Simulation summary

tetragonal InNaRb2F6 (I4/m, no. 87), under biaxial strain of +3.6% in the (110) plane, other dimensions fixed by PBEsol → strain energy 10.83 meV per atom, half-trace of the in-plane stress tensor (compression negative) 2.603 GPa
tetragonal PbCdP2 (I-42d, no. 122) by PET-OMat-S (machine-learned potential) → bulk modulus B 48 GPa
corundum-type vanadium(III) oxide, +0.8% axial strain in the [0001] direction by SOGGA11 → net magnetic moment μ 0.46 μ_B/atom
tetragonal ordered In0.6Al0.4P (I-4m2, no. 119) by PBEsol (remark: doubtful) → average electronic part of the relative permittivity 9.959, polarization-averaged long-wavelength refractive index 3.156
trigonal Zn3Mg3Se4Te2 (P3m1, no. 156) by HSE06 → calculated minimum direct energy gap 1.923 eV
monoclinic BiScKCsTe4 (P2/m, no. 10) by r²SCAN → cell length a 7.828 Å, lattice parameter b 4.448 Å, c 8.887 Å, crystal density 5.241 g/cm³, mean nearest-neighbour (NN) spacing 3.174 Å, angle β between the conventional lattice vectors a and c 106.5 degrees
MoVSe4 (P-6m2) by rVV10 → minimum optical phonon frequency ω_min at the Γ point (imaginary modes negative) 22.96 cm⁻¹
TaCo2Al (Fm-3m), -0.75% uniaxial strain along [110] by SevenNet-0 (machine-learned potential) → minimum optical phonon frequency ω_min at the Γ point (imaginary modes negative) 51.24 cm⁻¹
Cd3Zn3S2Te4 (P3m1) by CAM-B3LYP → C33 102.0 GPa, C44 18.66 GPa, ν_H 0.318, longitudinal sound velocity v_l (polycrystalline) 3.824 km/s, polycrystalline shear wave velocity 1.975 km/s, θ_D from the mean sound velocity 214.4 K
hexagonal MnCd2S3 (P6_3mc, no. 186) by HSE06 (remark: not the ground state) → volume per atom 24.6 Å³ per atom
rhombohedral ordered Mg0.2Zn0.8Se0.6Te0.4 (R3m, no. 160), under biaxial strain of -1% in the (0001) plane by HSE06 → perpendicular strain ε_⊥ along the (0001) normal 0.614 %
tetragonal GaCuI4 (I-4, no. 82), under 1.5 GPa by CHGNet 0.3.0+D3(BJ) (machine-learned potential) → volume per atom 31.7 Å³ per atom; vs observed: GaCuI4 (I-4) at ambient pressure: volume = 35.91 Å³/atom (diffraction)
orthorhombic CoNb2Si2 (Immm, no. 71) by HSE06 → volume per atom 13.8 Å³ per atom
orthorhombic AgCNS (Pnnm, no. 58) by PBEsol → minimum optical phonon frequency ω_min at the Γ point (imaginary modes negative) 18.15 cm⁻¹
Mn8B3C (P422) by r²SCAN → heat of formation 0.00 eV atom⁻¹
InGaAl2N4 (R3m) by PBEsol → calculated minimum direct energy gap 1.019 eV
cubic Zr8CN (Fm-3m, no. 225) by HSE06 → minimum optical phonon frequency ω_min at the Γ point (imaginary modes negative) 84.38 cm⁻¹
tetragonal ordered Sn0.3Si0.7 (I-4m2, no. 119) by HISS → volume per atom 23.7 Å³ per atom
tetragonal Al5ScN6 (P-4m2, no. 115) by PBEsol → polarization-averaged long-wavelength refractive index 2.262, optical anisotropy Δn (n_e − n_o) 0.011
cubic ordered Hf0.5Zr0.5Mo2 (F-43m, no. 216) by AM05 → heat of formation -0.14 eV atom⁻¹
rhombohedral ordered In0.5GaAl0.5O3 (R-3, no. 148), under biaxial strain of +1.5% in the (0001) plane by HLE16 → average electronic part of the relative permittivity 3.445, polarization-averaged long-wavelength refractive index 1.856, optical anisotropy Δn (n_e − n_o) -0.162
tetragonal AlCd2CuSe4 (I-42m, no. 121) by PET-OMat-S (machine-learned potential) → heat of formation -0.61 eV atom⁻¹
rhombohedral AuCo3Ca2 (R-3m, no. 166) by WC → heat of formation -0.09 eV atom⁻¹
orthorhombic SnAu2Ba2 (Immm, no. 71), under biaxial strain of +1.5% in the (100) plane by HSE06 → volume per atom 31.1 Å³ per atom
monoclinic vanadium tetraphosphide (VP4) (C2/c, no. 15), under biaxial strain of -1.6% in the (100) plane by PBEsol+DMFT → long-time d-shell moment in the paramagnet (maximum over sites) 0.489 μB, max. instantaneous d moment 1.927 μB, effective mass enhancement 1.487
PdCo8 (I4/mmm), +2% biaxial strain in the (001) plane by MEAM (force field) → strain energy 9.992 meV per atom, half-trace of the in-plane stress tensor (compression negative) 6.578 GPa
WTa (Fd-3m) by r²SCAN+SOC (remark: doubtful) → Fermi velocity averaged over the Fermi surface 6.297 10⁵ m/s
orthorhombic ordered CsBa0.75Sr0.25As0.5Sb0.5 (Fmm2, no. 42) by r²SCAN → effective mass of electrons 0.28 m_e
CaV2O6 (C2/m), -4.5% biaxial strain in the (001) plane by RS-DDH → calculated minimum direct energy gap 5.524 eV
cubic zirconium ditelluride (ZrTe2) (Fd-3m, no. 227) by r²SCAN (remark: without LO-TO splitting) → highest Γ-point phonon frequency 209 cm⁻¹
alpha-nitrogen (N), under 2 GPa by rVV10 (remark: doubtful: the result may have an error that comes from the set-up or the analysis) → minimum optical phonon frequency ω_min at the Γ point (imaginary modes negative) 12.60 cm⁻¹
rhombohedral AuNb2C (R-3m, no. 166) by PBEsol (remark: without LO-TO splitting) → highest Γ-point phonon frequency 666 cm⁻¹